Formula, Symmetry, Case, Method, Remark, Result, observed
Pb2Si, Fm-3m, -, WC, doubtful, density of states within about 0.4 eV of the Fermi level 0.477 states/eV per atom, -
MnAu9Ag2, P4/mmm, "neutral Au-on-Ag antisite, 24-atom cell, from the pure elements", MACE-MPA-0 (machine-learned potential), not the ground state, defect formation energy 0.15 eV, -
CuIn3Sr(100) slab, I4mm, 4.5 Å thick film, optPBE-vdW, -, work function 3.77 eV, -
As2BiSeY4, P2/m, "point defect V_As (q = 0) (site 2 of 2), 32-atom host supercell", r²SCAN+D3(BJ)-ATM, -, density of states within about 0.4 eV of the Fermi level 0.307 states/eV per atom, -
BrClH2Yb2, P4mm, -, RS-DDH, 4f levels left out, computed band gap 5.74 eV, -
Al3InP4, P-4m2, "point defect Ga_Al (site 1 of 2), 1-in-12 replacement", r2SCAN, -, substitution energy 0.49 eV, -
C4Hf3Zr, Pm-3m, -, HSE06, "doubtful: the k-mesh, or the interpolation on it, may be too coarse", density of states within about 0.4 eV of the Fermi level 0.085 states/eV per atom, -
As3Ga4InP2, I-4m2, "point defect P_Ga (q = 0) (next to 4 As), 50-atom host supercell", r2SCAN, -, mean outward shift of the defect site's first shell of neighbours 0.059 Å; largest shift of a host atom 0.074 Å, -
CaO4Y2, Fd-3m, -, MACE-MPA-0 (machine-learned potential), -, longitudinal speed of sound in a polycrystal 6.302 km/s; transverse speed of sound in a polycrystal 3.225 km/s; elastic Debye temperature 424.8 K, -
CdCl6Sn, R-3, -, MACE-MPA-0 (machine-learned potential), -, bulk modulus 16 GPa, -
CuInTe2, R3m, "neutral Cu interstitial, 28-atom cell", r2SCAN, -, largest shift of a host atom 0.171 Å, -
Ca3CoMnO6, R-3c, "point defect V_O (q = 0), 44-atom host supercell", BEEF-vdW, "doubtful: the cells may differ in a second way, such as a distortion that only some of them made, so their differences needn't come from the stated change", computed widest gap near the Fermi level 0.235 eV; computed gap between filled and empty levels 0.235 eV, "Ca3CoMnO6 (R-3c): band gap = 1.73 eV (film, UV-visible absorption)"
Na2S3U, C2/m, -, r2SCAN, -, largest spin moment on one atom 2.094 μB, -
BrCuINa(11-20) slab, P3m1, 4.3 Å thick film, PBEsol, -, ionization potential 4.83 eV, -
Al5Co2Hf, I4/mmm, "point defect Mn_Co, 1-in-8 replacement", r2SCAN, -, lattice constant a 3.962 Å; lattice constant c 14.58 Å; mean distance from the doped site to its 12 nearest neighbours 2.623 Å; change in volume per atom 1.348 %, -
C8NbSi7, P-4m2, -, r2SCAN, -, lattice constant a 6.254 Å; lattice constant c 4.443 Å, -
Mo2SSe2Te, P-6m2, "neutral Mo vacancy (next to 3 Se and 3 Te), 36-atom cell, from the pure elements", LDA, doubtful: it includes the strain energy of another functional's geometry, defect formation energy 4.08 eV, -
Ag2Cu5(10-11) slab, R-3m, 11.5 Å thick film, vdW-DF-cx, doubtful: it includes the strain energy of another functional's geometry, surface energy 1.58 J/m², -
CdCl6Cs2Sr, Fm-3m, -, HSE06, -, computed widest gap near the Fermi level 5.663 eV; computed gap between filled and empty levels 5.663 eV, -
NiBiTe, Pmn21, -, PBEsol, -, bulk modulus 87 GPa, -
Sc2NiPtCu2Sn2, P-4m2, -, r2SCAN, -, refractive index at 193 nm 1.549; extinction coefficient at 193 nm 2.442, -
Al2CuNi, P4/mmm, -, SCAN+rVV10, -, computed band gap 0.00 eV, -
cadmium metatitanate (CdTiO3), Pmc2_1, "point defect Ga_Cd (site 1 of 2), 1-in-8 replacement", r²SCAN+rVV10, -, computed widest gap near the Fermi level 2.597 eV; computed gap between filled and empty levels 0.000 eV, undoped CdTiO3 (phase not stated): band gap = 2.8 eV
B2HfNi2, I4/mmm, -, PET-OMat-S (machine-learned potential), without LO-TO splitting, top optical phonon 721 cm⁻¹, -
wolframite-type indium orthoniobate, -, "point defect Zn_Nb, 1-in-4 replacement", r2SCAN, -, net spin moment of the cell 3 μB; largest spin moment on one atom 0.825 μB, -
Cu5Mg4Zn(110) slab, P4/mmm, 4.4 Å thick film, HSEsol, -, computed band gap 0.00 eV, -
SbY2, -, "(001)-oriented slab, ≈8-Å-thick layer", HSE06, -, work function 2.34 eV, -
wolframite-type nickel(II) molybdate, -, "point defect La_Mo, 1-in-4 replacement", r2SCAN, not the ground state, lattice constant a 4.572 Å; lattice constant b 5.528 Å; lattice constant c 5.175 Å; mean distance from the doped site to its 6 nearest neighbours 2.358 Å; change in volume per atom 3.666 %, -
ZrSnS3Se, Cm, "sheet, 1 layer", r²SCAN+rVV10, doubtful: the smearing may have much effect on the result, electron affinity 6.17 eV, -
AlFe2LaO6(100) slab, Imm2, 8.4 Å thick film, HSE03, doubtful: it includes the strain energy of another functional's geometry, surface energy 1.12 J/m², -
LaAuZn2, Cmcm, "(001) surface, 13.5 Å film", r2SCAN, -, density of states within about 0.2 eV of the Fermi level 0.663 states/eV per atom, -
SnZnO2, Pm, "(010) surface, 8.5 Å film", r2SCAN, -, ionization potential 4.65 eV, -